Simulation summary

As_S (site 2 of 4) in trigonal Hf1 S2 Se2 Ti1 (P3m1) (1/12 substitution) was studied in HSE06+D3(BJ), where its calculated widest DOS gap near the Fermi level E_F equals 0.281 eV and its calculated HOMO-LUMO energy gap ΔE_HL equals 0.000 eV.
A vanadium atom occupying a Sn lattice site in chalcopyrite ZnSnAs₂ (I4̄2d) (1/8 substitution) was studied in r²SCAN, where its calculated widest DOS gap near the Fermi level E_F equals 0.398 eV and its calculated HOMO-LUMO energy gap ΔE_HL equals 0.000 eV. Experiment gives undoped ZnSnAs2 (I-42d) a band gap of 0.7 eV (polycrystal, thermal gap from Arrhenius slope of high-temperature conductivity).
Within GGA-PBEsol, Arᵢ[0] in hexagonal As1 Li3 (P6₃/mmc) (24-atom host supercell) is found to have a calculated widest DOS gap near the Fermi level E_F of 0.412 eV and a calculated HOMO-LUMO energy gap ΔE_HL of 0.412 eV.
Within HISS, Ga6AlPAs6 (R3m) is found to have a calculated widest DOS gap near the Fermi level E_F of 1.984 eV and a calculated HOMO-LUMO energy gap ΔE_HL of 1.984 eV.
Within mBEEF, Sc4In3AlN8 (Pmm2) is found to have a calculated widest DOS gap near the Fermi level E_F of 0.879 eV and a calculated HOMO-LUMO energy gap ΔE_HL of 0.879 eV.
Kᵢ[0] in monoclinic Cu3 K1 Se2 (C2/m) (36-atom host supercell) was studied in r²SCAN, where its calculated widest DOS gap near the Fermi level E_F equals 0.458 eV and its calculated HOMO-LUMO energy gap ΔE_HL equals 0.000 eV.
Within HSE, P_Pb (3-fold site) in tetragonal O4 Pb3 (P4₂/mbc) (1/12 substitution) (remark: doubtful) is found to have a calculated widest DOS gap near the Fermi level E_F of 0.786 eV. When undoped O4 Pb3 (red lead, P42/mbc) is measured, the band gap is 2.14 eV.
Within HSE, V_Ba[0] in double perovskite Ba₂LuBiO₆ (30-atom host supercell) (remark: doubtful: the run may have ended in a false, metastable or unconverged electronic or spin state) is found to have a calculated widest DOS gap near the Fermi level E_F of 2.498 eV, a calculated HOMO-LUMO energy gap ΔE_HL of 0.000 eV and a maximum local spin moment of 0.219 Bohr magnetons.
Within PBE0, tetragonal Al2 Ge1 Se1 (I4̄2d) is found to have a calculated widest DOS gap near the Fermi level E_F of 2.478 eV and a calculated HOMO-LUMO energy gap ΔE_HL of 2.478 eV.
Se_As (site 2 of 4) in monoclinic As2 Ba1 In2 (P2/m) (1/16 substitution) was studied in HSE, where its calculated widest DOS gap near the Fermi level E_F equals 0.478 eV and its calculated HOMO-LUMO energy gap ΔE_HL equals 0.000 eV.
Within HISS, Sc_Al[0] in tetragonal Al1 In1 N4 Sc2 (P4/mmm) (32-atom host supercell) is found to have a calculated widest DOS gap near the Fermi level E_F of 2.462 eV and a calculated HOMO-LUMO energy gap ΔE_HL of 2.462 eV.
Within r2SCANh, monoclinic Ba1 Li2 S1 Se3 Si1 (Cm) is found to have a calculated widest DOS gap near the Fermi level E_F of 3.102 eV and a calculated HOMO-LUMO energy gap ΔE_HL of 3.102 eV.
As_S (site 4 of 6) in trigonal Hf1 S3 Se1 Sn1 (P3m1) (1/18 substitution) was studied in r²SCAN (remark: doubtful: the moment doesn't fit the electron count, so bands are partly filled on this k-mesh), where its calculated widest DOS gap near the Fermi level E_F equals 0.773 eV and its calculated HOMO-LUMO energy gap ΔE_HL equals 0.000 eV.
Ni_Al in chalcopyrite CuAlSe₂ (I4̄2d) (1/10 substitution) was studied in r²SCAN, where its calculated widest DOS gap near the Fermi level E_F equals 1.177 eV and its calculated HOMO-LUMO energy gap ΔE_HL equals 0.000 eV. Experiment gives undoped CuAlSe2 (chalcopyrite, I-42d) a band gap of 2.71 eV.
A neutral H interstitial in Na2TlBiI6 (R3) (30-atom cell) was studied in r²SCAN, where its calculated widest DOS gap near the Fermi level E_F equals 1.037 eV and its calculated HOMO-LUMO energy gap ΔE_HL equals 1.004 eV.
Within DD-PBE0, monoclinic O3 S1 (P2₁/c) is found to have a calculated widest DOS gap near the Fermi level E_F of 10.03 eV and a calculated HOMO-LUMO energy gap ΔE_HL of 10.03 eV.